DFT results

Experimentally, PtGe2 (Pnnm) has a volume of 17.39 Å³/atom (diffraction). Calculations on cubic platinum digermanide [Fm$\bar{3}$m] with DFT-PBEsol yield a volume of 18.0 Å³ per atom. With TM, we obtain for tetragonal In$_4$NP$_2$Sb [P$\bar{4}$m2] a volume of 24.4 Å³ per atom. Calculations on In2B3N5 [I-4m2] with r2SCAN0 yield a volume of 8.9 Å³ per atom. Calculations on hexagonal MgLu$_2$N [P6$_3$/mmc] with PET-OMat-S (machine-learned potential) yield a volume of 20.3 Å³ per atom.